First-principles data

SrBePH in P3m1, no. 156; DFT (PBEsol) (remark: without LO-TO splitting); highest phonon wavenumber at q = 0 (without LO–TO splitting) 1418 cm^-1
CuAlW2O8 in C2/c, no. 15; PET-MAD-S 1.6 (machine-learned potential); cell volume per atom 10.4 Å3/atom
SnSSe in I4_1md, no. 109, +1% uniaxial strain along [110]; BLYP; cell volume per atom 28.6 Å3/atom
Sr2SH2 in I4/mmm, no. 139; DFT-LDA; conduction-band effective mass 0.41 m0
4H-SnS2; PBEsol on HSE06 bands + spin-orbit coupling; electron mobility averaged over all directions at room temperature 89.60 cm² V⁻¹ s⁻¹; electron mobility (⊥ c, 300 K) 97.68 cm² V⁻¹ s⁻¹; electron mobility μ_e in the c direction at room temperature 73.44 cm² V⁻¹ s⁻¹; vs experiment: SnS2 (P-3m1): electron mobility 46 cm²/(V s) (single crystal, 298 K, n-type, vapor transport, annealed 500 C in sulfur), electron mobility 51.5 cm²/(V s) (295 K, Hall mobility, highest value in a review's table), electron mobility 18 cm²/(V s) (Hall mobility, n-type)
CeAu2Si2 in I4/mmm, no. 139; DFT (r2SCAN); cell volume per atom 19.1 Å3/atom; vs experiment: volume 19.16 Å³/atom (diffraction)
ScIn3Bi2O4 in Amm2, no. 38; r2SCAN+rVV10; cell volume per atom 18.5 Å3/atom
RbSnH2 in C2, no. 5; DFT (PBEsol); softest optical mode frequency at q = 0 (negative if unstable) 44.86 cm^-1; relative permittivity ε_r (electronic contribution, averaged over directions) 4.035; direction-averaged n(0) 2.009
OsAgO4 in I-4, no. 82; DFT (r2SCAN) (remark: doubtful: it relaxed to a cell whose proportions differ from the given one's by over 8%); c44 4.65 GPa; highest spin moment of any atom 0.398 μ_B
TaTiPd2 in P4mm, no. 99; vdW-DF3-opt1; DOS near E_F (about ±0.2 eV) 0.474 states/eV per atom; mean carrier speed at the Fermi energy 4.114 10⁵ m/s
ScSb2Se2S2Br in C2/m, no. 12; DFT (PBEsol); hole eff. mass (directional harmonic avg.) 0.436 m0; Voigt–Reuss–Hill shear modulus 20.58 GPa; isotropic Young's modulus in the Voigt–Reuss–Hill (VRH) scheme 51.14 GPa; highest phonon frequency at q = 0 for the cell used in the calculation 285.7 cm^-1; excess enthalpy over a mechanical mixture of C2/m ScSb2S4Br and C2/m ScSb2Se4Br -12.81 meV atom⁻¹; polycrystalline Poisson's ratio ν (Hill average) 0.242
SrMgCdAs2O8 in R3, no. 146; DFT (PBEsol); relative permittivity ε_r (electronic contribution, averaged over directions) 3.639; direction-averaged n(0) 1.908; birefringence (n_e − n_o) -0.028